Within PET-OMAD-S (machine-learned potential), Hg at the In position (HgIn) in In₂Ga₃As₄Sb (No. 22) (substitution level 1/6) is found to have a substitutional energy of 0.54 eV.
A neutral Ge-on-Se antisite (GeSe) in a sheet of Ge₂SSe (32-atom host supercell, chemical potentials taken from the elemental phases) was studied in PBEsol, where its E_form equals 2.25 eV.
Within SevenNet-0 (machine-learned potential), the (100) surface of LaCuAuGe2 (I-4m2) (6.4 Å film) is found to have a surface energy of 0.79 J m⁻².
the Hf₄Fe(100) surface (No. 87) (slab thickness = 3.8 Å) was studied in r2SCAN+rVV10, where its mean density of states in a window of roughly ±0.2 eV centred on EF equals 0.786 states/eV per atom, its spin polarisation in the vicinity of the Fermi level equals -31.64 % and its maximum site-projected spin moment equals 2.791 μB.
the PdAg₂(001) surface (No. 62) (slab thickness = 4.5 Å) was studied in r2SCAN (remark: doubtful), where its work function Φ equals 4.65 eV.
Cr₄Fe (No. 12) was studied in MEAM (force field) (remark: without LO-TO splitting), where its highest-frequency Γ mode without LO–TO splitting equals 276 cm⁻¹.
Ga at the Sn position (GaSn) (site 1 of 2) in AuAg₁₂Sn₃ (No. 38) (substitution level 1/6) was studied in PBEsol, where its substitutional energy equals 0.07 eV.
the RbAgC₂(110) surface (No. 123) (slab thickness = 18.9 Å) was studied in PBEsol, where its surface energy equals 0.14 J m⁻².
Within HSE06, the (001) surface of Gd2S3 (Pnma) (22.6 Å film) is found to have an electron affinity χ of 3.38 eV.
Within r2SCAN+rVV10, the Ti₃NiS₆(112̄0) surface (No. 148) (slab thickness = 5.8 Å) is found to have an IP of 5.27 eV.
A neutral N vacancy (VN) (next to 1 Ta and 5 Zr) in Zr₃TaN₂ (No. 63) (24-atom supercell) was studied in r2SCAN, where its average displacement of first-nearest-neighbor atoms away from the defect site equals 0.034 angstrom and its maximum host-atom displacement Δr_max equals 0.060 angstrom.
Within rVV10, a nanosheet of HfSn₂S₆ (No. 162) (1 monolayer) is found to have a cleavage energy of 0.33 J m⁻².
CuIrS2 (P21/m) was studied in PBEsol, where its GH equals 30.88 GPa, its E_VRH equals 85.54 GPa, its polycrystalline Poisson's ratio ν (Hill average) equals 0.385, its longitudinal sound speed in the polycrystalline material equals 4.724 km s⁻¹, its polycrystalline transverse sound velocity equals 2.043 km s⁻¹ and its Debye temperature from elastic constants equals 262.4 K.
the YTaN₂O(110) surface (No. 26) (slab thickness = 12.5 Å) was studied in SevenNet-l3i5 (machine-learned potential), where its surface energy equals 1.23 J m⁻².
Mg₃Y₃CuZn₂ (No. 189) was studied in PBEsol, where its mean density of states in a window of roughly ±0.2 eV centred on EF equals 0.910 states/eV per atom, its GH equals 29.86 GPa, its E_VRH equals 77.09 GPa, its single-crystal elastic constant C11 equals 94.83 GPa, its single-crystal elastic constant C12 equals 35.36 GPa and its single-crystal elastic constant C13 equals 53.95 GPa.
Within r2SCAN+D3(BJ), a nanosheet of VTeSe₄ (No. 2) (1 monolayer) is found to have an electron affinity χ of 5.01 eV.
Within PBEsol, the magnesium cyanamide(101̄0) surface (No. 166) (slab thickness = 4.7 Å) (remark: doubtful: the gap is so narrow that the bands may be crossed or inverted) is found to have a theoretical direct band gap of 0.121 eV.
Within rev-vdW-DF2, Pb at the Si position (PbSi) in CsCl-type ruthenium monosilicide (substitution level 1/16) is found to have a mean density of states in a window of roughly ±0.4 eV centred on EF of 0.210 states/eV per atom.
HfZrVTe4Se2 (P1) was studied in PBEsol+DMFT, where its largest long-lived d-shell local moment in the paramagnetic state equals 1.691 μB, its highest instantaneous on-site magnetic moment of the d electrons equals 2.332 μB and its mass enhancement m*/m equals 2.603.
Within HSE06, the Ir₅Pt(110) surface (No. 123) (slab thickness = 7.7 Å) (remark: doubtful) is found to have a mean density of states in a window of roughly ±0.2 eV centred on EF of 1.170 states/eV per atom.
Pd substituting for Ni in ZrNi4Cu (F-43m) (1 in 16) was studied in WC, where its mean density of states in a window of roughly ±0.4 eV centred on EF equals 0.717 states/eV per atom.
A neutral Se-on-S antisite (SeS) (next to 6 Cd) in Cd₇SnS₂Se₆ (No. 1) (32-atom host supercell, chemical potentials taken from the elemental phases) was studied in LDA (remark: doubtful: it includes the strain energy of another functional's geometry), where its E_form equals 0.17 eV.
Within MACE-MPA-0 (machine-learned potential), Ta₂Co₆B (No. 225) is found to have a bulk elastic modulus of 243 GPa.
the TaAlB(100) surface (No. 63) (slab thickness = 6.6 Å) was studied in HISS, where its theoretical Eg equals 0.00 eV.
M-type gadolinium tantalate (No. 15) was studied in HSE12, where its net magnetization equals 1.17 μ_B/atom. Experiment gives it a saturation moment per atom of 1.147 μB (powder, saturating magnetisation at 2 K and 9 T).
A neutral Au vacancy (VAu) in Pd₂AuIn (No. 123) (32-atom host supercell, chemical potentials taken from the elemental phases) was studied in PET-OMAD-S (machine-learned potential), where its E_form equals 1.27 eV.
Pb at the In position (PbIn) in Cd₂In₃AlO₈ (No. 166) (substitution level 1/6) was studied in LDA (remark: doubtful: it includes the strain energy of another functional's geometry), where its substitutional energy equals 2.21 eV.
Sb substituting for Mo in W2TiMoS8 (P3m1) (1 in 4) was studied in HSE12s, where its mean density of states in a window of roughly ±0.4 eV centred on EF equals 0.145 states/eV per atom.
the Sc₂InN₃(001) surface (No. 63) (slab thickness = 9.1 Å) was studied in HSEsol, where its theoretical direct band gap equals 2.606 eV.
Sb at the P position (SbP) in In₄NPAs₂ (No. 25) (substitution level 1/4) was studied in PBEsol, where its substitutional energy equals 0.40 eV.
A neutral Ge vacancy (VGe) (10-fold site) in Ta₁₀Ge₅Si (No. 22) (32-atom supercell) was studied in PBEsol, where its mean density of states in a window of roughly ±0.4 eV centred on EF equals 0.372 states/eV per atom.
the PdAu₂Sn₂Sb₂(110) surface (No. 12) (slab thickness = 11.9 Å) was studied in r2SCAN, where its work function Φ equals 4.50 eV.